With r2SCAN, we obtain for AlAs2GaLa12 (I4/mmm, No. 139) (remark: doubtful: it includes the strain energy of another functional's geometry) a heat of formation of -0.5 eV/atom.
With PBE+U, we obtain for NiCrO4 (nickel(II) chromate) (Cmcm, No. 63) a net magnetization of 0.3 μB per atom.
With PBE, we obtain for Mg2O7Zn5 (R3m, No. 160) a lattice parameter a of 3.272 Å and a unit-cell edge length c of 55.87 Å.
With MACE-MPA-0+D3(BJ) (machine-learned potential), we obtain for a 2D sheet of ZnAl2S4 (zinc aluminum sulfide) (R3m, No. 160) (2 layers thick) a cleavage energy E_cl of 0.6 J/m^2.
Calculations on a neutral O vacancy (site 1 of 4) in HfZrO4 (Pc) (24-atom cell, from the pure elements) with PBEsol yield a formation enthalpy of 6.4 eV.
Calculations on a 2D sheet of 2H-molybdenum(IV) telluride (layer number N = 1) with HSE06@PBE yield an IP of 5.0 eV. In experiments on MoTe2 (P63/mmc), the ionisation energy is 4.9 eV ((0001) face, photoemission).
Calculations on a 2D sheet of BiO6PbTi2 (R3, No. 146) (layer number N = 1) with PBE (remark: doubtful) yield a work function φ of 2.0 eV.
Calculations on the (001) surface plane of Ge3Y (Cmcm, No. 63) (9.7 Å slab) with r²SCAN+SOC (remark: doubtful) yield a DOS within ~0.2 eV of E_F of 0.482 states/eV per atom.
Calculations on the (100) surface plane of Cd3SSe2 (Imm2, No. 44) (8.6 Å slab) with HSE06@PBE yield a computed bandgap energy of 2.3 eV.
Calculations on the (001) surface plane of Na3AsS4 (sodium tetrathioarsenate) (P-421c, No. 114) (14.4 Å slab) with PBE yield an IP of 5.9 eV.
With PBEsol, we obtain for the (110) surface plane of TiAl (titanium monoaluminide) (Pmmm, No. 47) (7.1 Å slab) a DOS within ~0.2 eV of E_F of 1.108 states/eV per atom.
Calculations on Li2Si2O5 (LS2) (Ccc2, No. 37) with SevenNet-0+D3(BJ) (machine-learned potential) yield a V/N of 11 Å³ per atom. In experiments on it, the volume is 11.23 Å³/atom (293 K, diffraction).
Calculations on the neutral Hf self-interstitial in HfSi2Ti (P21/m, No. 11) (32-atom simulation cell, with respect to the elemental phases) with optB88-vdW (remark: doubtful: it includes the strain energy of another functional's geometry) yield a formation enthalpy of 4.5 eV.
With PBEsol, we obtain for the (11-20) surface plane of AsBrCd2 (P3m1, No. 156) (6.2 Å slab) a mean distance to the closest neighbouring atom of 2.669 Å, a geometric slab thickness excluding atomic radii of 4.481 Å and a shortest interatomic contact of 2.605 Å.
With PET-OMAD-S (machine-learned potential), we obtain for Ge4HfSi4Ti2Zr (C222, No. 21) a heat of formation of -0.6 eV/atom.
With r2SCAN, we obtain for a neutral O vacancy (12-fold site) in LaYO3 (lanthanum yttriate) (P3m1, No. 156) (30-atom host supercell) a mean radial displacement of the defect's first coordination shell (positive outward) of 0.025 Å and a displacement d_max of the most displaced host atom of 0.084 Å.